{"compound": "Co2CuFeGe8La4", "space_group": "Cm, no. 8", "method": "PBEsol", "volume [Å³/atom]": 18.9}
{"compound": "HfSe2", "space_group": "Pca21", "method": "PBEsol", "volume [Å³/atom]": 22.1}
{"compound": "MoCoGe4", "space_group": "Pmc21", "method": "r²SCAN", "volume [Å³/atom]": 14.8}
{"compound": "Cd3Zn3S2Te4", "space_group": "Pm", "method": "PET-OMAD-S (machine-learned potential)", "volume [Å³/atom]": 27.7}
{"compound": "K2TlAgH4", "space_group": "Imm2", "method": "PBEsol", "volume [Å³/atom]": 17.7}
{"compound": "ZrVAg", "space_group": "P4/nmm", "method": "PET-OMat-S (machine-learned potential)", "volume [Å³/atom]": 18.1}
{"compound": "AsFSrZn", "space_group": "P4/nmm, no. 129", "method": "HSE06", "volume [Å³/atom]": 19.4}
{"compound": "K2Ni4TeSe3", "space_group": "Amm2", "method": "PBEsol", "volume [Å³/atom]": 20.2}
{"compound": "MnPt6Zn5", "space_group": "Cmmm, no. 65", "method": "MACE-MPA-0 (machine-learned potential)", "remark": "not the ground state", "volume [Å³/atom]": 14.6}
{"compound": "ordered GaAs0.6Sb0.4", "space_group": "I-4m2, no. 119", "method": "HISS", "volume [Å³/atom]": 24.7}
{"compound": "ordered CoIn0.2Al0.8", "space_group": "P4/mmm, no. 123", "method": "SevenNet-0 (machine-learned potential)", "volume [Å³/atom]": 12.3}
{"compound": "Ag5Cu4", "space_group": "Fmmm", "method": "PET-MAD-S 1.6 (machine-learned potential)", "volume [Å³/atom]": 14.7}
{"compound": "HfNiPtZn", "space_group": "I-4m2, no. 119", "method": "r²SCAN", "volume [Å³/atom]": 14.8}
{"compound": "AuCuZn2", "space_group": "Pmmn", "observed": "AuCuZn2 (Fm-3m): volume 14.38 Å³/atom (diffraction)", "method": "PBEsol", "volume [Å³/atom]": 13.9}
{"compound": "CoMoTiV", "space_group": "F-43m, no. 216", "method": "MACE-MPA-0 (machine-learned potential)", "volume [Å³/atom]": 13.7}
{"compound": "Lu4AlGa3C4", "space_group": "Cm", "method": "PBEsol", "volume [Å³/atom]": 14.7}
{"compound": "GeS3SnTe", "space_group": "P1, no. 1", "method": "r²SCAN", "volume [Å³/atom]": 29.8}
{"compound": "Ta2Ti2Zn", "space_group": "Fmmm, no. 69", "method": "MACE-MPA-0 (machine-learned potential)", "volume [Å³/atom]": 17.1}
{"compound": "CdSSeTe2Zn3", "space_group": "Amm2, no. 38", "method": "Stillinger-Weber (force field)", "volume [Å³/atom]": 26.1}
{"compound": "CuAl6", "space_group": "I4/mmm", "method": "SevenNet-l3i5 (machine-learned potential)", "volume [Å³/atom]": 15.6}
{"compound": "dysprosium oxide chloride", "space_group": "P4/nmm, no. 129", "method": "PBEsol", "volume [Å³/atom]": 16.4}
{"compound": "Cl6RbV", "space_group": "Imm2, no. 44", "method": "SevenNet-0 (machine-learned potential)", "volume [Å³/atom]": 32.1}
{"compound": "scandium(II) oxide", "space_group": "R-3m, no. 166", "method": "MACE-MPA-0 (machine-learned potential)", "volume [Å³/atom]": 14.7}
{"compound": "Co2Ni2Pd", "space_group": "R-3m, no. 166", "method": "PET-OMat-S (machine-learned potential)", "volume [Å³/atom]": 11.9}